Calculated properties

Formula & Space group & System & experiment & Method & Remark & Result \\
\hline
GeZr$_2$O$_6$ & Cm & on the lattice of HfZr2O6 & - & r²SCAN & - & mean distance to the closest neighbouring atom 2.021 Å; mean Ge-site bond distance (CN = 6) 2.000 Å \\
chalcopyrite magnesium germanium phosphide & - & +2% biaxial strain in the (100) plane, other dimensions held & - & SevenNet-0 (machine-learned potential) & - & frequency of the lowest Γ-point optical mode (negative values denote imaginary frequencies) 108.8 cm⁻¹ \\
antiperovskite MgCo$_3$C & - & - & - & r²SCAN & doubtful: the cells may be in different spin or electronic states, so their differences needn't come from the stated change & mean atomic volume 10.6 Å^3/atom \\
BaSbAuTe$_3$ & P2$_1$/m & - & - & HSE & - & computed energy gap 0.86 eV \\
LaAlTa2O8 & P2/m & - & - & MACE-MPA-0 (machine-learned potential) & - & mean atomic volume 12.5 Å^3/atom \\
Na$_2$Mg$_2$PBi & P4mm & - & - & HSE & - & computed energy gap 1.00 eV \\
hafnium trisulfide & P2$_1$/m & - & - & rVV10 & - & mean atomic volume 21.0 Å^3/atom \\
In$_3$NiLa & I$\bar{4}$m2 & - & - & DFT-LDA & - & enthalpy of formation -0.27 eV atom⁻¹ \\
Ir$_2$MoTi$_3$ & Cmmm & +1% biaxial strain in the (001) plane & - & r²SCAN & - & unit cell dimension a 4.443 Å; unit-cell parameter b 13.28 Å; c-axis length 3.077 Å; calculated density 11.41 g/cc; mean distance to the closest neighbouring atom 2.680 Å; minimum distance from Ti to its nearest neighbors 2.657 Å \\
Pb2MgSnS4 & Pmm2 & - & - & r²SCAN & - & computed energy gap 0.00 eV \\
GaCuAgSc & F$\bar{4}$3m & - & - & HSE & - & frequency of the lowest Γ-point optical mode (negative values denote imaginary frequencies) 107.8 cm⁻¹ \\
Ti$_4$CAs$_2$N & P$\bar{3}$m1 & on the lattice of Ti4CSb2N & - & DFT-LDA & - & computed energy gap 0.00 eV \\
Zn$_6$CuPd$_2$ & P$\bar{6}$2m & - & - & GGA-PBEsol & - & mean atomic volume 13.6 Å^3/atom \\
half-Heusler lithium zinc arsenide & F$\bar{4}$3m & +1% uniaxial strain along [110] & - & SCAN+rVV10 & - & mean atomic volume 17.0 Å^3/atom \\
Ga$_3$Rh$_2$PtSc$_3$ & P$\bar{6}$2m & - & - & PET-OMAD-S (machine-learned potential) & - & mean atomic volume 16.5 Å^3/atom \\
AuAgSn & F-43m & - & - & r²SCAN & - & calculated density 10.50 g/cc; mean distance to the closest neighbouring atom 2.791 Å; unit cell dimension a 6.446 Å; mean Ag-site bond distance (CN = 4) 2.791 Å \\
lanthanum aluminate & P6$_3$/mmc & - & LaAlO3 (phase not stated): static permittivity 25 (at microwave frequencies) & GGA-PBEsol & - & ε$_s$ 72.4 \\
CoFeCaP$_2$ & I$\bar{4}$m2 & - & - & r²SCAN & doubtful: it relaxed to a cell whose proportions differ from the given one's by over 8% & mean atomic volume 14.8 Å^3/atom \\
gallium nitride & Cmc2$_1$ & - & GaN (P63mc): volume 11.52 Å³/atom (diffraction) & PET-OMAD-S (machine-learned potential) & - & mean atomic volume 11.4 Å^3/atom \\
ZnCd$_2$Se$_2$Te & Imm2 & - & - & r2SCAN+D4 & - & mean atomic volume 28.4 Å^3/atom \\
pyrite-type cobalt ditelluride & - & - & CoTe2 (Pnnm): formation enthalpy -0.282 eV/atom (measured at 603-723 K, corrected to 298 K with estimated heat capacity change, emf cell) & r²SCAN & - & enthalpy of formation -0.11 eV atom⁻¹ \\
Ba3Sc4O9 & R-3 & - & - & rigid-ion Morse (force field) & - & frequency of the lowest Γ-point optical mode (negative values denote imaginary frequencies) 56.57 cm⁻¹ \\
Al$_2$Ga$_4$P$_3$As$_3$ & P$\bar{4}$m2 & +4.5% uniaxial strain along [100] & - & GGA-PBEsol & - & frequency of the lowest Γ-point optical mode (negative values denote imaginary frequencies) 57.65 cm⁻¹ \\
V3S5Se & P3m1 & on the lattice of Mo3S5Se & - & HSE06+D3(BJ) & doubtful & computed energy gap 0.20 eV \\